r²SCAN run on zinc selenide (ZnSe) in R3m, rhombohedral finished: V/N = 22.7 A^3/atom [experiment: ZnSe (F-43m): volume 22.76 Å³/atom (diffraction)]
BEEF-vdW run on CsBC4N4 in C2/c, monoclinic, Ge substituting for B (Ge_B), 1 in 4 finished: net μ_spin per cell = 1 Bohr magnetons, maximum site-projected spin moment = 0.178 Bohr magnetons
r²SCAN run on iridium lead germanide (Ir4Pb3Ge) in Pmm2, orthorhombic finished: V/N = 19.9 A^3/atom
r²SCAN run on UPS in P4/nmm, tetragonal, neutral P vacancy defect (Vac_P), 24-atom cell (remark: doubtful) finished: net μ_spin per cell = 18.42 Bohr magnetons
HSE run on Hg2SiTe4(101) slab in I-42m, tetragonal, 16.7 Å film finished: theoretical lowest direct band-gap energy E_dir = 1.804 eV
HSE run on strontium magnesium phosphide (SrMg2P2) in P-3m1, trigonal, (11-20) surface plane, 12.8 Å film finished: average nearest-neighbor distance ⟨dNN⟩ = 2.655 Å, slab thickness between the outermost nuclei = 10.73 Å, shortest interatomic distance = 2.520 Å
r²SCAN+SOC run on titanium tantalum aluminum carbide (Ti2TaAlC2) in P-3m1, trigonal, Si substituting for C (Si_C) (next to 3 Ta and 3 Ti), 1 in 16 finished: substitution energy E_sub = 4.21 eV
r²SCAN run on AuPb3 in I-42m, (101) surface, 8.0 Å film finished: theoretical E_gap = 0.00 eV [experiment: bulk AuPb3 (tetragonal, I-42m): band gap 0 eV (a metal, no gap)]